DFT results

According to PBEsol, MgPdZn2 (I4/mmm) has a cell volume per atom of 14.6 Å^3/atom.

At the r²SCAN level, MgHfPd2 (Fm-3m) shows a cell volume per atom of 16.9 Å^3/atom.

According to LDA, Al4AsSbBi2 (P2/m) has a cell volume per atom of 22.5 Å^3/atom.

At the r²SCAN level, RhPtZnIn (Pmmm) shows a cell volume per atom of 15.4 Å^3/atom.

According to MS-PBEl, L12 Mn3Ge (Pm-3m) (remark: doubtful) has a cell volume per atom of 12.4 Å^3/atom.

According to SevenNet-0+D3(BJ) (machine-learned potential), Sb4O2S2TeSe (Cm) has a cell volume per atom of 23.1 Å^3/atom.

According to LDA, MgI2 (R-3m) has a cell volume per atom of 32.2 Å^3/atom. In the lab, MgI2 (P-3m1) shows a volume of 34.18 Å³/atom (150 K, diffraction).

At the PBEsol level, In4BAs4Sb (R3m) shows a cell volume per atom of 26.5 Å^3/atom.

At the r²SCAN level, LiGaGe (F-43m) shows a cell volume per atom of 17.6 Å^3/atom. In experiments on LiGaGe (P63mc), the volume is 17.07 Å³/atom (diffraction).

According to r²SCAN, MgAg2SnTe4 (I-4) has a cell volume per atom of 33.6 Å^3/atom.

At the LDA level, Ti2SiAsTe2 (P-4m2) shows a cell volume per atom of 19.6 Å^3/atom.

According to MACE-MPA-0 (machine-learned potential), Hf2NiGa (P4/mmm) has a cell volume per atom of 17.2 Å^3/atom.